{"compound": "Cr₂Th₃N₆", "space_group": "I4/mmm, #139", "system": "(103) slab", "method": "r2SCAN meta-GGA", "surface energy [J/m²]": 1.6}
{"compound": "Ba₂ZnP₂", "space_group": "Ibam, #72", "method": "r2SCAN+rVV10", "net moment [μB per atom]": 0.0}
{"compound": "MnCu₅", "space_group": "C2/m, #12", "system": "double counting: following, bands: pbesol, kelvin: 600", "method": "PBEsol+DMFT at 600 K, paramagnetic", "paramagnet's gap by DMFT [eV]": 0.0, "paramagnet's largest lasting local moment along one axis by DMFT [μB]": 4.30, "largest instantaneous local moment along one axis by DMFT [μB]": 4.41}
{"compound": "Na₂BSO₄F₃", "space_group": "P1̄, #2", "method": "r2SCAN meta-GGA", "shear modulus [GPa]": 16, "Young's modulus [GPa]": 41}
{"compound": "delafossite CuGaO₂", "experiment": "volume 11.32 Å³/atom (diffraction)", "method": "r2SCAN+U", "volume [Å³ per atom]": 11}
{"compound": "ScCuSn", "space_group": "P6₃mc, #186", "method": "r2SCAN meta-GGA", "energy of formation [eV per atom]": -0.6}
{"compound": "Fe₇Co", "space_group": "Im3̄m, #229", "method": "PBEsol+DMFT at 600 K with a fixed double counting, paramagnetic", "paramagnet's gap by DMFT [eV]": 0.0, "largest instantaneous local moment along one axis by DMFT [μB]": 2.48, "paramagnet's largest lasting local moment along one axis by DMFT [μB]": 2.04}
{"compound": "Ti₃Ge", "space_group": "I4̄, #82", "method": "r2SCAN+DMFT at 600 K with a fixed double counting", "magnetic ions' share of the states at the poorer edge of the gap by DMFT, taken as 0 if there is no gap or a wide band sets it [%]": 0.00}